Computed values

formula	space group	system	theory	remark	result	lab value
Au2BaPd3	Cmmm	-	DFT (r2SCAN)	-	average volume per atom 20.3 A^3/atom	-
Y2Ti3O9	Pnma	-	DFT (r2SCAN)	-	mass density 4.71 g/cm³; decomposition energy ΔEd (compound minus competing phases) 52 meV per atom; cohesive energy Ec 6.95 eV per atom	-
ordered AgAlTe0.5Se1.5	C2	-	DFT (r2SCAN)	no self-trapped carrier was found	stabilisation energy of the self-trapped hole relative to the delocalised hole 0.00 eV	-
BaO6TeZr	P312	-	hybrid DFT (HSE06)	-	calculated direct gap Eg^dir 4.38 eV	-
ordered Mg0.2Zn0.8O	P3m1	-	HSE06+D3	-	calculated direct gap Eg^dir 2.76 eV; mass density 5.22 g/cm³; decomposition energy ΔEd (compound minus competing phases) 33 meV per atom	Mg0.2Zn0.8O (alloy, Fm-3m): smallest direct gap 4.73 eV (film, abstract says band gap)
Ge2Rh2Y	I4/mmm	-	DFT (r2SCAN)	-	average volume per atom 17.4 A^3/atom	volume 17.18 Å³/atom (diffraction)
Pd3SSeTl2	R3m	-	DFT (r2SCAN)	-	mass density 9.62 g/cm³; decomposition energy ΔEd (compound minus competing phases) 1 meV per atom; cohesive energy Ec 3.54 eV per atom; electronic DOS g(EF) 0.54 per eV per atom	-
alacranite (As8S9)	-	tin substitutional on arsenic (SnAs)	r²SCAN+rVV10, against HSE06's band edges	-	position of the defect's donor level below E_CBM 1.86 eV; acceptor ionization energy 1.23 eV; trap depth of the deepest defect level, relative to the nearest band edge 1.16 eV	-
ordered TiSn0.25Si1.75	P-1	-	DFT (r2SCAN)	-	elastic shear modulus 97 GPa; modulus of elasticity 230 GPa	-
La3Pt8Ga3	C2/m	-	DFT (r2SCAN)	-	magnetization M 0.00 μB per atom	-
Co9Cu3O16	C222	-	DFT (r2SCAN)	-	mass density 6.28 g/cm³; decomposition energy ΔEd (compound minus competing phases) 2 meV per atom; cohesive energy Ec 4.79 eV per atom; electronic DOS g(EF) 0.27 per eV per atom	-
rock-salt TiC	Fm-3m	-	DFT (LDA)	-	formation enthalpy -0.93 eV per atom	formation enthalpy -184.1 kJ/mol, or -0.954 eV/atom (298.15 K, oxygen bomb calorimetry)
cubic O3Sc2	-	-	DFT (r2SCAN)	-	mass density 3.85 g/cm³; decomposition energy ΔEd (compound minus competing phases) -898 meV per atom; cohesive energy Ec 7.17 eV per atom	density 3.864 g/cm³ (powder, given as specific gravity), cohesive energy 7.07 eV per atom (heats of formation)
HgLiPS4	I-4	-	DFT (r2SCAN)	-	splitting between the lowest and next conduction bands at the conduction band minimum 0.98 eV; minimum splitting between the top two valence bands near the VBM 0.38 eV; mh* along the lightest direction 1.17 m₀; highest hole effective mass in any crystal direction 1.19 m₀; splitting between the spin-up and spin-down valence band maxima 0.00 eV; vertical energy spacing from the valence band edge to the next band below 0.49 eV	-
orthorhombic CoO3Y	-	-	r²SCAN+rVV10	-	formation enthalpy -2.68 eV per atom	-
IrLa3O7	Cmcm	-	DFT (r2SCAN)	-	elongation of the equilibrium crystal habit 1.05; ECS flatness 1.064; proportion of the equilibrium particle surface occupied by the dominant facet type 36 %; weighted surface energy of the Wulff shape 1.03 J/m^2; 5 nm particle formation energy -2.738 eV per atom; ECS sphericity 0.92	-